DFT results

The (110) surface of VSbO5 in C2/c was studied in r2SCAN+rVV10, where its ionisation energy equals 9.17 eV.
Li3CuHgZnSnSiS8 in P1 was studied in DFT-r2SCAN, where its K0 equals 49 GPa.
Within r2SCAN+U, calcium titanium trioxide in R-3c is found to have a formation energy per atom of -3.44 eV atom⁻¹. Measurements on CaTiO3 (perovskite, Pnma) find a formation enthalpy of -1661 kJ/mol, or -3.4423 eV/atom (298.15 K).
Ta2NiRu in Cmcm was studied in DFT-r2SCAN, where its ρ equals 14.43 g/cm³, its E_hull (compound itself excluded from the hull) equals 107 meV atom⁻¹, its cohesion energy equals 6.97 eV atom⁻¹ and its density of states at the Fermi level equals 0.82 per eV per atom.
Within r2SCAN+rVV10, Zn2AsI in Pna2_1 is found to have a K0 of 41 GPa.
Hf15Ti47TaSi in Pm was studied in DFT-r2SCAN, where its shear modulus of elasticity equals 43 GPa and its modulus of elasticity equals 115 GPa.
Within r2SCAN+rVV10, CsAgThTe3 in Cmcm is found to have a total magnetic moment per atom of 0.00 Bohr magnetons per atom.
The (331) surface of Heusler Co2MnSi in Fm-3m was studied in DFT-r2SCAN, where its work function φ equals 4.34 eV.
The (110) surface of Hf2Zr4SiBr12 in P-1 was studied in r2SCAN+rVV10, where its surface energy per unit area equals 0.25 J m⁻².
Ni2Zn3Ge in Fd-3m was studied in r2SCAN+rVV10, where its volume equals 12.8 Å³/atom.
TaC in P63/mmc was studied in DFT-r2SCAN, where its ρ equals 14.21 g/cm³, its E_hull (compound itself excluded from the hull) equals 51 meV atom⁻¹, its cohesion energy equals 8.38 eV atom⁻¹ and its density of states at the Fermi level equals 0.29 per eV per atom. In experiments on TaC (NaCl type, Fm-3m), the cohesive energy is 8.49 eV per atom. In experiments on TaC (cubic, Fm-3m), the density is 14.5 g/cm³ (293 K).
Within DFT-r2SCAN, the (112) surface of HfNi3 in I4/mmm (no spin) is found to have a work function φ of 4.19 eV.
Co5MnAu6O12 in C2/m was studied in r2SCAN+U, where its maximum atomic magnetic moment μ_max equals 3.43 Bohr magnetons, its magnetization equals 0.00 T and its min(E_non-FM) − EFM equals -5 meV per magnetic atom.
The (01-11) face of Hf2Zr6N in P-3m1 was studied in DFT-r2SCAN, where its work function φ equals 3.71 eV.
olivine-type Mn2GeTe4 was studied in r2SCAN+rVV10, where its ρ equals 5.73 g/cm³, its E_hull (compound itself excluded from the hull) equals 36 meV atom⁻¹, its cohesion energy equals 3.32 eV atom⁻¹ and its density of states at the Fermi level equals 0.11 per eV per atom.
The (110) surface of Nb3Ag in Pm-3n was studied in DFT-r2SCAN, where its surface energy per unit area equals 2.27 J m⁻².
Ti3GaN in Pm-3m was studied in DFT-r2SCAN, where its total magnetic moment per atom equals 0.00 Bohr magnetons per atom.
Within PBEsol against the same mixture relaxed again, La6AgSb5 in C2/m (compare: mixture) is found to have a PBEsol energy relative to the mixture of competing phases of 54 meV atom⁻¹.
Within a learned potential, quasi-harmonic to first order, on a structure that the potential relaxed and DFT didn't, Cd9Te7Se2 in P-4m2 is found to have an orientationally averaged coefficient of linear thermal expansion α at room temperature from a machine-learned interatomic potential of 6.4 ×10⁻⁶ K⁻¹, an average coefficient of linear thermal expansion between 300 and 1000 K from a machine-learned interatomic potential of 6.7 ×10⁻⁶ K⁻¹, a thermodynamic Grüneisen parameter at room temperature computed with a machine-learned interatomic potential of 0.60, a (∂P/∂T)_V at room temperature from a machine-learned interatomic potential of 0.74 MPa/K, an αa(300 K) from a machine-learned interatomic potential of 6.3 ×10⁻⁶ K⁻¹ and a b-axis CTE at room temperature (ML potential) of 6.3 ×10⁻⁶ K⁻¹.
Within DFT-r2SCAN, Nd2Rh2Al in C2/c is found to have a K0 of 98 GPa.
Within DFT-r2SCAN, Ag2AuF in R3m is found to have a ρ of 11.30 g/cm³ and a density of states at the Fermi level of 0.163 per eV per atom.
dolomite-type MgSn(BO3)2 was studied in r2SCAN+rVV10, where its formation energy per atom equals -2.57 eV atom⁻¹.
Within HSEsol, Cs12Ag6Bi5AuCl36 in P-1 is found to have a calculated band gap Eg of 1.04 eV.
Within DFT-HSE06, Zn7B36N36 in Cm is found to have a calculated band gap Eg of 0.00 eV.
The (0001) surface of PtGaTe3Cl in P-3m1 was studied in r2SCAN+D4, where its work function φ equals 6.00 eV.
Ag8BeAl7O16 in R-3m was studied in DFT-r2SCAN, where its shear modulus of elasticity equals 61 GPa and its modulus of elasticity equals 165 GPa.
Within DFT-r2SCAN, Ba35GeO36 in P3m1 is found to have a K0 of 68 GPa.
Within DFT-r2SCAN, Ti3VO6 in Pc is found to have a ρ of 4.68 g/cm³, an E_hull (compound itself excluded from the hull) of 8 meV atom⁻¹, a cohesion energy of 6.65 eV atom⁻¹ and a density of states at the Fermi level of 0.18 per eV per atom.
Within r2SCAN+rVV10, monoclinic disilver telluride is found to have a ρ of 8.45 g/cm³, an E_hull (compound itself excluded from the hull) of -46 meV atom⁻¹, a cohesion energy of 3.03 eV atom⁻¹ and a density of states at the Fermi level of 0.01 per eV per atom. Experimentally, Ag2Te (P21/c) has a density of 8.5 g/cm³ (hessite) and a cohesive energy of 2.82 eV per atom (heats of formation).
Within r2SCAN+U, Mg3VO4 in Cmmm is found to have a K0 of 172 GPa.
Within r2SCAN+rVV10, CaYO2 in P4/mmm is found to have a specific surface energy of the easiest face in its most favourable termination of 0.67 J m⁻² and a work function of the most stable termination of the lowest-energy surface of 3.23 eV.
Within DFT-r2SCAN, alpha-cristobalite germanium(IV) oxide in P4_12_12 is found to have a volume of 14.7 Å³/atom. As measured, GeO2 (P42/mnm) has a volume of 9.22 Å³/atom (diffraction).